InSn₂Br₅ (I4/mcm)
functional: HSE06
computed direct band gap: 3.09 eV

NbO₂F (Pma2)
functional: HSE06
computed direct band gap: 3.65 eV
measured: NbO2F (alloy, Pm-3m): band gap 3.1 eV (diffuse reflectance)

CaZnPCl (P63mc)
functional: HSE06
computed direct band gap: 3.00 eV
density ρ: 3.10 g cm⁻³
energy above the convex hull of competing phases: 102 meV atom⁻¹

ScMoO₄ (P-1)
functional: HSE06
computed direct band gap: 1.90 eV

RhO(OH) (Pmn2₁)
functional: HSE06
computed direct band gap: 3.20 eV

Na₃O(NO₂) (Cmm2)
functional: HSE06
computed direct band gap: 2.43 eV

K₂WSe₄ (Pnma)
functional: HSE06
computed direct band gap: 1.97 eV
density ρ: 4.14 g cm⁻³

Sn₃O₄ (C2/m)
functional: HSE06
computed direct band gap: 2.57 eV

InTaOBr₄ (C2)
functional: HSE06
computed direct band gap: 1.90 eV

NaBaLaH₆ (P3)
functional: r2SCAN+rVV10
computed direct band gap: 3.44 eV

Sr₃WO₄F₄ (I-42m)
functional: HSE06
computed direct band gap: 6.91 eV

La₂ZnNiO₆ (R-3)
functional: HSE06
computed direct band gap: 2.66 eV

K₂MgTa₂O₇ (R-3m)
functional: HSE06
computed direct band gap: 5.06 eV
density ρ: 4.09 g cm⁻³
energy above the convex hull of competing phases: 175 meV atom⁻¹

BiAlO₃ (Cmcm)
functional: HSE06
computed direct band gap: 3.98 eV
density ρ: 7.42 g cm⁻³
energy above the convex hull of competing phases: 326 meV atom⁻¹
measured: BiAlO3 (perovskite, R3c): density 8.201 g/cm³ (from unit-cell volume)

Cs₂O (P-31m)
functional: HSE06
computed direct band gap: 1.74 eV
measured: Cs2O (R-3m): smallest direct gap 2.2 eV (powder, 4.2 K, optical absorption)

Be2(NO2)F5 (C2)
functional: optB86b-vdW
computed direct band gap: 2.98 eV